Simulation summary

formula & space group & system & functional & remark & theoretical band gap [eV] & expt. \\
\hline
Pd12Ti3Zr & P-3m1 & - & optB88-vdW & - & 0.00 & - \\
(11-20) Bi2SrBaLi2 surface & P-3m1 & thickness t = 9.9 Å & DFT (PBEsol) & - & 0.58 & - \\
Pt3HfMg2 & P-3m1 & - & mBEEF & - & 0.00 & - \\
(010) Ag2ClBr surface & Fmm2 & thickness t = 5.9 Å & HSE06 hybrid DFT & - & 3.35 & - \\
Sn2HgBi2 & P4/mbm & (100) surface, 8.6 Å film & HSE06 hybrid DFT & - & 0.00 & - \\
Hg3Mg6SeS5Te3 & P31m & - & B3PW91 & - & 1.34 & - \\
(10-10) delafossite PdRhO2 surface & - & thickness t = 3.5 Å & HISS & - & 0.00 & bulk PdRhO2 (R-3m): band gap = 0 eV (metallic, no gap) \\
CuMo & P4/mmm & - & DFT-LDA & - & 0.00 & - \\
Ag7Pt3 & - & film with its surfaces parallel to the (110) planes, approx. thickness: 9 Å, orientation: {111} (parent cubic basis), substitution: Au for outermost Ag & HSE06 hybrid DFT & - & 0.00 & - \\
KFrCl2 & R-3m & - & HSE06 hybrid DFT & - & 5.76 & - \\
La2CrAl3 & P63/mmc & - & HSE06 hybrid DFT & - & 0.00 & - \\
Ta3O7F & Cmmm & (010) surface, 16.0 Å film & DFT (PBEsol) & - & 2.29 & - \\
VNb2Ti & F-43m & - & DFT (PBEsol) & - & 0.00 & - \\
Ga2Y2Se & R-3m & - & rSCAN & - & 0.00 & - \\
InAu4 & I4/m & - & r2SCAN meta-GGA & - & 0.00 & - \\
(110) ZnCoRhTa surface & F-43m & thickness t = 4.2 Å & HSE06 hybrid DFT & - & 0.00 & - \\
Ga2MoTa3C2 & P3m1 & - & vdW-DF3-opt1 & - & 0.00 & - \\
CdLu & - & film with its surfaces parallel to the (110) planes, approximately 13 Å thick & HISS+SOC & - & 0.00 & - \\
(100) AgPd2Sc2 surface & P4/mbm & thickness t = 11.0 Å & r2SCAN meta-GGA & - & 0.00 & - \\
(010) Pt5Ta surface & Cmmm & thickness t = 5.9 Å & DFT (PBEsol) & - & 0.00 & - \\
(111) Rh3Pu surface & Pm-3m & thickness t = 4.5 Å & SCAN+rVV10 & - & 0.00 & bulk Rh3Pu (AuCu3 type, Pm-3m): band gap = 0 eV (metallic, no gap) \\
Au3Y2Ca & P4/mmm & - & HSE12s+SOC & - & 0.00 & - \\
GaAl3Se4TeS & Pm & - & M06-2X & - & 5.13 & - \\
(10-11) Sn3Ag2Au3 surface & P6_3/mcm & thickness t = 11.2 Å & DFT (PBEsol) & - & 0.00 & - \\
(10-10) Ga2Cu3Pd4 surface & P-3m1 & thickness t = 10.9 Å & r2SCAN meta-GGA & - & 0.00 & - \\
(10-10) Sn3CdSe4 surface & R-3m & thickness t = 6.0 Å & DFT (PBEsol) & doubtful: the gap is so narrow that the bands may be crossed or inverted & 0.10 & - \\
(100) LaCN2F surface & Cmcm & thickness t = 5.8 Å & HSE06 hybrid DFT & - & 4.19 & - \\
RhIrW & - & film with its surfaces parallel to the (010) planes, roughly 9 angstroms thick, using the ordered phase's crystallographic axes, outermost iridium atoms replaced by nickel & r2SCAN meta-GGA & - & 0.00 & - \\
LiO2Cl & P4_2/ncm & - & evGW0@r2SCAN & - & 6.71 & - \\
(010) Cd2Pb2S3Te surface & Cm & thickness t = 4.1 Å & HSEsol+SOC & doubtful: the cells may differ in a second way, such as a distortion that only some of them made, so their differences needn't come from the stated change & 2.63 & - \\
BaSrPdAg & F-43m & (110) surface, 13.5 Å film & DFT-LDA & - & 0.00 & - \\
Au5Cu & P4/mmm & (110) surface, 4.0 Å film & DFT (PBEsol) & - & 0.00 & - \\